First-principles data

Experimentally, NaInO2 (R-3m) has an optical gap of 3.85 eV (from a Tauc plot, at an unstated temperature, by diffuse reflectance, on a powder). PBE0@PBE gives NaInO2 (space group R-3m) a theoretical Eg (direct) of 4.279 eV.

DFT-PBEsol gives Cs2TiCl6 (space group Fm-3m) (+1.6% biaxial strain in the (001) plane, other dimensions held) a theoretical Eg (direct) of 2.256 eV.

Experimentally, unstrained SiC (3C, F-43m) has a smallest direct gap of 5.8 eV (X5v-X1c critical point transition, assigned with band calculation, reflectivity). HSE06@PBE gives zinc-blende SiC (+0.8% uniaxial strain along [110]) a theoretical Eg (direct) of 5.693 eV.

HSE06+D3(BJ) predicts that Al3PAs2 (space group P3m1) (+2% biaxial strain in the (10-10) plane, other dimensions held) has a theoretical Eg (direct) of 2.667 eV.